DFT results

| crystal | space group | case | theory | V/N [Å3/atom] | measured |
|---|---|---|---|---|---|
| VWTaC3 | No. 156 | - | PET-OMAD-S (machine-learned potential) | 10.0 | - |
| γ-MoC | P-6m2 | - | AM05 | 10.1 | - |
| ordered InSb0.25P0.75 | No. 215 | +1.5% isotropic strain within the (001) plane | r2SCAN meta-GGA | 28.3 | - |
| LaZn | Pm-3m | - | CHGNet 0.3.0 (machine-learned potential) | 26.5 | volume = 26.37 Å³/atom (diffraction) |